{"formula": "AlNbO₄", "sg": "Cmmm, no. 65", "case": "+2% biaxial strain in the (100) plane, other dimensions held", "xc": "DD-r²SCANH", "theoretical band gap [eV]": 3.75}
{"formula": "CaNi₄O₈", "sg": "R3̄m, no. 166", "case": "-1.5% uniaxial strain along [0001]", "xc": "PBEsol+SOC", "theoretical band gap [eV]": 0.00}
{"formula": "As₂H₂O₆Zr", "sg": "P3̄m1, no. 164", "case": "on the lattice of H2P2ZrO6", "xc": "HSE06+D3", "remark": "doubtful: two programs disagree under rVV10", "theoretical band gap [eV]": 6.43}
{"formula": "LaLiTe₂", "sg": "R3̄m, no. 166", "xc": "DFT (PBEsol)", "theoretical band gap [eV]": 0.90}
{"formula": "MgIn2Se4", "sg": "I-42m", "case": "-0.8% biaxial strain in the (110) plane", "xc": "HISS", "theoretical band gap [eV]": 2.41}
{"formula": "GaIrRhTi", "sg": "I4̄m2, no. 119", "xc": "DFT (PBEsol)", "theoretical band gap [eV]": 0.00}
{"formula": "Nb2TaMo", "sg": "Fm-3m", "xc": "optB88-vdW", "theoretical band gap [eV]": 0.00}
{"formula": "Cu₃HgS₃Te", "sg": "R3m, no. 160", "xc": "DFT (PBEsol)", "theoretical band gap [eV]": 0.00}
{"formula": "IrMnNiV", "sg": "Pmmm, no. 47", "case": "+1% uniaxial strain along [100]", "xc": "PBEsol+SOC", "remark": "doubtful", "theoretical band gap [eV]": 0.00}
{"formula": "Co₃GeIrSi₃", "sg": "R3, no. 146", "xc": "r2SCAN meta-GGA", "theoretical band gap [eV]": 0.00}
{"formula": "CaS₃Sn₂", "sg": "I4/mmm, no. 139", "xc": "HSE06 hybrid DFT", "remark": "doubtful", "theoretical band gap [eV]": 0.46}
{"formula": "MgY₂Zn", "sg": "Fm3̄m, no. 225", "xc": "HSE06 hybrid DFT", "theoretical band gap [eV]": 0.00}
{"formula": "GaAl3N4", "sg": "R3m", "case": "at 8 GPa", "measured": "GaAl3N4 (alloy, P63mc): band gap = 5.2 eV (film, doped, 295 K, photoluminescence)", "xc": "N12-SX", "theoretical band gap [eV]": 4.10}
{"formula": "Sc4InAl", "sg": "Amm2", "xc": "HSE06 hybrid DFT", "theoretical band gap [eV]": 0.00}
{"formula": "GeI₄Li₂", "sg": "C2/m, no. 12", "xc": "DFT (PBEsol)", "theoretical band gap [eV]": 1.95}
{"formula": "Mo₂NiPt", "sg": "Pmm2, no. 25", "case": "on the lattice of Mo2PtAg", "xc": "r2SCAN meta-GGA", "theoretical band gap [eV]": 0.00}
{"formula": "AsGa₄P₃", "sg": "R3m, no. 160", "measured": "GaP0.75As0.25 (alloy, F-43m): band gap = 2.12 eV (300 K, indirect, single-crystal epitaxial film, optical measurement)", "xc": "HSEsol+SOC", "theoretical band gap [eV]": 1.87}
{"formula": "InTi₃", "sg": "I4/mmm, no. 139", "xc": "vdW-DF", "theoretical band gap [eV]": 0.00}
{"formula": "GdFe2Si2", "sg": "I4/mmm", "xc": "LDA+U", "theoretical band gap [eV]": 0.00}
{"formula": "AsGa₂In₂P₃", "sg": "Fmm2, no. 42", "xc": "HSE06 hybrid DFT", "theoretical band gap [eV]": 1.42}
{"formula": "Ca₄Pd", "sg": "Pm3̄m, no. 221", "xc": "LAK", "theoretical band gap [eV]": 0.00}
{"formula": "As₄B₄InN", "sg": "R3m, no. 160", "case": "+2.4% biaxial strain in the (10-10) plane, other dimensions held", "xc": "r2SCAN meta-GGA", "remark": "doubtful: the gap is so narrow that the bands may be crossed or inverted", "theoretical band gap [eV]": 0.13}
{"formula": "GeLa₂Ni₃", "sg": "P6̄m2, no. 187", "case": "+0.5% biaxial strain in the (0001) plane", "xc": "HISS+SOC", "theoretical band gap [eV]": 0.00}
{"formula": "C₃In₅N", "sg": "P6₃mc, no. 186", "xc": "DFT-LDA", "theoretical band gap [eV]": 0.00}